Computed values

According to GGA-PBE, TiSiC2 (P63mc) (on the lattice of NbSiC2) has a mean distance to the nearest neighbour of 1.968 Å and a mean distance from the Ti site to its 4 nearest neighbours of 2.065 Å. At the PBE+D3(BJ) level, PtTiS2Se2 (P2/m) (on the lattice of SnPtS2Se2) shows a mean distance to the nearest neighbour of 2.485 Å and a mean distance from the Ti site to its 6 nearest neighbours of 2.532 Å. At the HSE06@PBE level, Zn3CaO4 (Amm2) (-1% biaxial strain in the (010) plane) shows a calculated smallest direct gap of 2.980 eV. According to GGA-PBEsol, SnZnCdO4 (Imma) (-3% uniaxial strain along [100]) has a longest distance from Zn to its first shell of neighbours of 2.058 Å and a mean transverse strain of 0.896 %. In the lab, unstrained BiBa2SbO6 (Fm-3m) shows a volume of 15.79 Å³/atom (diffraction). According to r²SCAN, cubic double perovskite BiBa2SbO6 (+2.4% biaxial strain in the (001) plane) has a volume of 16 Å³ per atom. At the GGA-PBE level, GaAlAsBi (R3m) (+1% biaxial strain in the (11-20) plane, other dimensions held) shows a mean distance to the nearest neighbour of 2.583 Å, a shortest distance from Al to its first shell of neighbours of 2.500 Å and a longest distance from Al to its first shell of neighbours of 2.725 Å. According to PET-MAD-S 1.6 (machine-learned potential), B2 ruthenium aluminide (on the lattice of RuGa) has a longitudinal speed of sound in a polycrystal of 6.367 km/s, a transverse speed of sound in a polycrystal of 3.574 km/s and an elastic Debye temperature of 497.6 K. At the GGA-PBE level, Pd5Pt3Ge8 (Pm) (-0.5% biaxial strain in the (100) plane) shows a longest distance from Pd to its first shell of neighbours of 3.031 Å and a strain normal to the (100) plane of 0.582 %. According to MS2, As2SeTe2 (C2/m) (remark: doubtful: it includes the strain energy of another functional's geometry) has a formation energy of 0.0 eV per atom. At the LAK level, cubic perovskite lanthanum titanium trioxide shows a density of states within about 0.2 eV of the Fermi level of 0.423 states/eV per atom. At the PET-OMat-S+D3(BJ) (machine-learned potential) level, Cs2PbGeI6 (Fm-3m) (remark: without LO-TO splitting) shows a highest zone-center phonon frequency of 126 cm⁻¹. According to PET-OMat-S (machine-learned potential), NiFeB2 (Amm2) (+1.2% uniaxial strain along [010]) has an energy relative to the unstrained cell of 0.946 meV/atom and a uniaxial stress, positive in tension of 3.096 GPa.